DFT results

Calculations on ordered SnPb3Se2.5Te0.5S in No. 6 with PET-OMat-S (machine-learned potential) yield a bulk elastic modulus of 31 GPa.

With PET-MAD-S 1.6 (machine-learned potential), we obtain for Ta3CN2 in No. 38 a volume per atom of 11.7 Å^3/atom.

Calculations on a (111)-oriented fluorite-type CoSi2 surface (t_film = 9.2 Å) with AM05 (remark: doubtful: it includes the strain energy of another functional's geometry) yield a surface formation energy of 1.84 J/m2.

Calculations on a (11-20)-oriented LiSbTe2 surface in No. 164 (t_film = 4.3 Å) with GGA-PBE yield an ionization potential (IP) of 4.82 eV.

Calculations on ordered In2S1.5Te1.5 in No. 8 with DFT-LDA (remark: doubtful: it includes the strain energy of another functional's geometry) yield a formation energy of -0.44 eV/atom.

Calculations on ordered Sn0.25Ge0.75 in No. 42 with PET-OMAD-S (machine-learned potential) yield a modulus of rigidity (Hill average) of 20.27 GPa, an E_Hill of 53.66 GPa, a Poisson's ratio ν_H in the Hill approximation of 0.324, an estimated Vickers hardness (empirical correlation) of 3.061 GPa, a polycrystalline longitudinal sound velocity of 3.884 km/s and a shear sound speed (polycrystalline) of 1.984 km/s.

With PBE0, we obtain for a neutral oxygen vacancy (V(O)) in B4 MgO (36-atom supercell) a calculated largest spacing between adjacent energy levels near the Fermi level of 3.771 eV and a calculated energy gap between occupied and unoccupied states of 3.771 eV. In experiments on undoped MgO (Fm-3m), the band gap is 7.77 eV (reflectance).

Calculations on a neutral tellurium-on-silver antisite (Te(Ag)) in AgBiSeTe in No. 160 (28-atom supercell, elemental reference states) with GGA-PBE yield an E_form of 1.26 eV.